Computed values

Task: estimate the r2SCAN result for ZrBeZn in P6_3mc.
Answer: volume 15.3 A^3/atom

Task: estimate the r²SCAN+rVV10 result for LiCaP in Pnma.
Answer: mass density 2.29 g cm⁻³, energy relative to the most stable decomposition products -88 meV per atom and atomization energy per atom 3.67 eV per atom

Task: estimate the r2SCAN result for Li5Pt2P2 in R-3m.
Answer: volume 13.8 A^3/atom

Task: estimate the r2SCAN result for LaAuBi2 in P4/nmm.
Answer: formation energy -0.72 eV per atom

Task: estimate the r2SCAN result for TaSbO4 in C2/c.
Answer: m_h* along the heaviest direction 2.42 m_0, vertical energy spacing from the valence band edge to the next band below 0.49 eV, minimum energy separation to the next conduction band for states near the CBM 0.27 eV and smallest energy separation to the next band among states near the valence band maximum 0.39 eV

Q: What does r²SCAN+rVV10 give for KScSe2 in R-3m?
A: The static relative permittivity ε_s entering the polaron model is 13.1.

Q: What does r²SCAN+rVV10 give for KIBr2Cl2 in I-42m?
A: The net magnetic moment μ is 0.00 μB per atom.

Task: estimate the r²SCAN+rVV10 result for KNaSe in Pnma.
Answer: volume 27.4 A^3/atom
As measured, it has a volume of 28.00 Å³/atom (diffraction).

Q: What does r²SCAN+rVV10 give for Na4AuBi5 in P4/mmm?
A: The formation energy is -0.23 eV per atom.

Task: estimate the r²SCAN+D4 result for hexagonal Ge2Sb2Te5 in P-3m1.
Answer: hyperbolic window width ΔE 0.00 eV, chroma 1, color coordinate L* 87, color coordinate a* -1, CIE b* -1 and plasmonic FOM (−Re ε/Im ε) at 633 nm 0.00

Task: estimate the GLLB-SC result for orthorhombic cesium tin bromide in Pnma.
Answer: calculated difference between the direct and fundamental band gaps (GLLB-SC) 0.00 eV

Q: What does r²SCAN+rVV10 give for CdTaS2 in P6_3/mmc?
A: The mass density is 7.35 g cm⁻³, the energy relative to the most stable decomposition products is 34 meV per atom, the atomization energy per atom is 4.90 eV per atom and the Fermi-level density of states is 0.46 per eV per atom.

Task: estimate the r²SCAN+rVV10 result for GeTe in Pnma.
Answer: CBM effective mass 0.25 m_0

Q: What does DD-r²SCANH with spin-orbit coupling give for Pb3Se2Br2 in R-3m?
A: The calculated bandgap energy is 1.04 eV.
In experiments on Pb3Se2Br2 (cubic), the band gap is 1.48 eV.

Q: What does r²SCAN+rVV10 give for La4AlCl3 in Pm-3m?
A: The net magnetic moment μ is 0.00 μB per atom.

Task: estimate the HSE06 result for LiCuZrS3 in Cm.
Answer: calculated smallest valence-to-conduction band separation at the same k-point 2.31 eV